[r²SCAN] bixbyite gallium(III) oxide: cell parameter a = 9.286 Å [measured: Ga2O3 (Ia-3): a = 9.255 Å (film, X-ray diffraction)]
[r2SCAN+D3(BJ)] TaWMo2Se8 (Cm), Nb substituting for Mo (site 1 of 2), 1 in 4: cell parameter a = 26.38 Å, unit-cell parameter b = 3.361 Å, lattice parameter c = 5.826 Å, average distance from the dopant site to its 6 nearest neighbors = 2.572 Å, atomic volume change ΔΩ/Ω0 = 0.821 %
[r2SCAN+D3(BJ)] Sb6S4Te5 (Cm): cell parameter a = 20.29 Å, unit-cell parameter b = 4.115 Å, lattice parameter c = 13.41 Å, density = 5.676 g/cc, average nearest-neighbor distance = 2.795 Å, ∠(a, c) of the conventional cell = 128.6 deg
[r²SCAN] Ag4Al7 (P1): cell parameter a = 3.976 Å, unit-cell parameter b = 6.561 Å, lattice parameter c = 7.400 Å